Computed values

| Formula | Space group | System | Method | Remark | Result | measured |
|---|---|---|---|---|---|---|
| rock-salt TaC | - | - | LDA | - | average volume per atom 10.8 Å^3/atom | volume 11.04 Å³/atom (diffraction) |
| delta-Ni2Al3 | - | - | HSE06 | without LO-TO splitting | maximum zone-center phonon frequency (no LO-TO splitting) 374 cm-1 | - |
| tetragonal Cs2CdCl2Br2 | I4/mmm | - | WC | - | bulk modulus 17 GPa | - |
| triclinic ordered Pt5Si0.5Ge0.5 | P-1 | - | r2SCAN | - | softest optical mode frequency at q = 0 (negative if unstable) 15.94 cm-1 | - |
| cubic TaRuBi | F-43m | - | SCAN+rVV10 | - | formation energy per atom -0.11 eV atom⁻¹ | - |
| rhombohedral Hf2PdAl3 | R-3m | - | PBEsol | - | elastic tensor component C33 271.4 GPa; elastic tensor component C44 79.20 GPa; polarization-averaged intraband plasma energy 3.603 eV; Drude plasma frequency for light polarized in the basal plane 3.360 eV; free-carrier plasma energy in the c direction 4.047 eV; ⟨ρλ⟩ (orientational average) 14.89 10⁻¹⁶ Ω m² | - |
| 2H-WSe2 | P63/mmc | - | GW (G0W0@r²SCAN) | - | calculated bandgap energy 1.41 eV | band gap 1.2 eV (2H) |
| Ag2HfI6 | R-3 | - | PBEsol | doubtful: it includes the strain energy of another functional's geometry | formation energy per atom -0.77 eV atom⁻¹ | - |
| tetragonal Sb3Al2N5 | I-4m2 | - | LDA | - | formation energy per atom -0.26 eV atom⁻¹ | - |
| trigonal CaMg2Bi2 | P-3m1 | - | PET-OMAD-S+D3(BJ) (machine-learned potential) | - | average volume per atom 27.9 Å^3/atom | volume 29.57 Å³/atom (173 K, diffraction) |
| monoclinic Zn3In3As2PTe3 | Cm | - | WC | - | calculated bandgap energy 0.18 eV | - |
| rhombohedral KLaO2 | R-3m | external pressure of 2.5 GPa | PBEsol | - | average volume per atom 17.6 Å^3/atom | KLaO2 (R-3m) at ambient pressure: volume 18.49 Å³/atom (diffraction) |
| NaTiSe2 | I-4m2 | - | r2SCAN | - | softest optical mode frequency at q = 0 (negative if unstable) 52.85 cm-1 | - |
| Mg2Hg3O5 | I4/mmm | - | r2SCAN | - | density of states N(E) averaged over approximately E_F ± 0.2 eV 0.258 states/eV per atom | - |
| rhombohedral ordered BaMg1.5Zn0.5 | R-3m | - | HSE06 | - | density of states N(E) averaged over approximately E_F ± 0.2 eV 0.948 states/eV per atom | - |
| tetragonal In3P2Sb | I-4m2 | external pressure of 3 GPa | PBEsol | doubtful: the gap is so narrow that the bands may be crossed or inverted | calculated minimum vertical band gap 0.097 eV | - |
| tetragonal TiNbAu | P4/nmm | +2.4% [100] uniaxial strain, lateral dimensions fixed | PBEsol | - | density of states N(E) averaged over approximately E_F ± 0.2 eV 0.923 states/eV per atom; E_strained − E_unstrained 6.427 meV atom⁻¹; uniaxial stress (tension positive) 5.068 GPa | - |
| tetragonal GaAl2As2Sb | I-4m2 | - | HSE06 | - | calculated bandgap energy 1.75 eV | - |
| trigonal W2MoGeC4 | P3m1 | -0.5% biaxial strain parallel to (11-20) | PET-OMat-S (machine-learned potential) | - | E_strained − E_unstrained 0.610 meV atom⁻¹; average of the two in-plane principal stresses (tension taken as positive) -1.487 GPa | - |
| tetragonal Pt3P2 | P-4m2 | lattice fixed to that of Rh3P2 | HSEsol | - | density of states N(E) averaged over approximately E_F ± 0.2 eV 0.333 states/eV per atom | - |
| cubic Zr6PtPd | Pm-3 | - | HSE06 | - | average volume per atom 20.2 Å^3/atom | - |
| Sr8RuIr3 | Pm-3m | +1% uniaxial strain along [111] | HSE06 | - | calculated bandgap energy 0.00 eV | - |
| triclinic InAu2AsS4 | P1 | - | HLE17 | - | calculated bandgap energy 1.70 eV | - |
| Pt | - | +0.75% biaxial strain parallel to (111) | PET-OMAD-S (machine-learned potential) | - | E_strained − E_unstrained 1.213 meV atom⁻¹; average of the two in-plane principal stresses (tension taken as positive) 1.747 GPa | - |